{"formula": "Cs2CaCl2I2", "sg": "I4/mmm", "case": "Te substituting for I, 1 in 10", "xc": "r2SCAN", "cell length a [Å]": 5.488, "d_avg (doped site to nearest atom) [Å]": 3.178, "volumetric strain based on volume per atom [%]": 0.166}
{"formula": "ordered LaPd2Sb1.5As0.5", "sg": "P-4m2", "xc": "r2SCAN", "cell length a [Å]": 4.654, "c-axis lattice parameter [Å]": 10.25}
{"formula": "ordered Hf0.5Zr0.5NbN2", "sg": "P3m1", "case": "Bi_Nb (site 1 of 2), 1 in 8", "xc": "r2SCAN", "cell length a [Å]": 3.104, "c-axis lattice parameter [Å]": 11.08, "mean distance between the dopant and its 6 nearest neighbours [Å]": 2.428, "volumetric strain based on volume per atom [%]": 3.050}
{"formula": "WC-type RuB", "xc": "r2SCAN", "cell length a [Å]": 2.857, "c-axis lattice parameter [Å]": 2.845, "D_calc [g/cm³]": 9.242, "average nearest-neighbour interatomic distance [Å]": 2.178, "shortest interatomic contact [Å]": 2.178, "experiment": "a = 2.851, c = 2.855 Å (experimental value quoted from the source's ref. 10)"}